DFT results

Crystal	Space group	Case	Method	mh* (harmonic average over directions) [m_0]	observed
TlGaTe2	Ama2	cell parameters taken from CsGaTe2	DFT (PBEsol)	0.565	unstrained TlGaTe2 (I4/mcm): hole mass 0.73 m_e (Hall effect analysis)